DFT results

Q: What does PBEsol give for AgCaP in F-43m?
A: The volume is 21 Å³/atom.
Experimentally, AgCaP (P-62m) has a volume of 19.93 Å³/atom (diffraction).

Q: What does MACE-MPA-0 (machine-learned potential) give for delafossite silver indium oxide in R-3m (+1% [11-20] uniaxial strain)?
A: The volume is 16 Å³/atom.
Measurements on unstrained AgInO2 (R-3m) find a volume of 14.63 Å³/atom (diffraction).

Task: estimate the PBEsol result for Co3Fe5 in R32.
Answer: volume 11 Å³/atom

Q: What does vdW-DF-cx give for AgInSr in C2/m?
A: The volume is 27 Å³/atom.

Task: estimate the PBEsol result for CuGa2LiS2Se2 in C2 (under biaxial strain of +1.2% in the (010) plane).
Answer: volume 21 Å³/atom

Task: estimate the PBEsol result for Al3AsP2 in Imm2 (under biaxial strain of +0.8% in the (001) plane).
Answer: volume 21 Å³/atom

Q: What does HSE06 give for W2N (ditungsten nitride) in P6_3/mmc (under biaxial strain of -0.8% in the (0001) plane)?
A: The volume is 12 Å³/atom.

Task: estimate the TM result for Al8La3Sr in P3m1.
Answer: volume 22 Å³/atom

Q: What does LDA give for BiIn3Pt in Cm?
A: The volume is 26 Å³/atom.

Q: What does HSEsol give for AgSSeY in P3m1?
A: The volume is 24 Å³/atom.

Q: What does rev-vdW-DF2 give for Ba2In3Mg in Cm (under 0.5 GPa)?
A: The volume is 33 Å³/atom.

Task: estimate the GFN1-xTB (tight binding) result for ordered Ga0.5Al0.5P0.75Sb0.25 in R3m.
Answer: volume 23 Å³/atom

Q: What does PBEsol give for ordered Mg0.5Hg0.5SnP2 in I-4 (+1.6% [001] uniaxial strain)?
A: The volume is 25 Å³/atom.

Task: estimate the r²SCAN+rVV10 result for SiP (silicon phosphide) in R3m (under 2 GPa).
Answer: volume 19 Å³/atom
In the lab, SiP (Cmc21) at ambient pressure shows a volume of 20.64 Å³/atom (293 K, diffraction).

Task: estimate the PET-OMAD-S (machine-learned potential) result for GaO (gallium monoxide) in Immm.
Answer: volume 14 Å³/atom

Q: What does rVV10 give for BCl3 (boron trichloride) in P6_3/m (under 3 GPa)?
A: The volume is 21 Å³/atom.
When BCl3 (P63/m) at ambient pressure is measured, the volume is 26.21 Å³/atom (diffraction).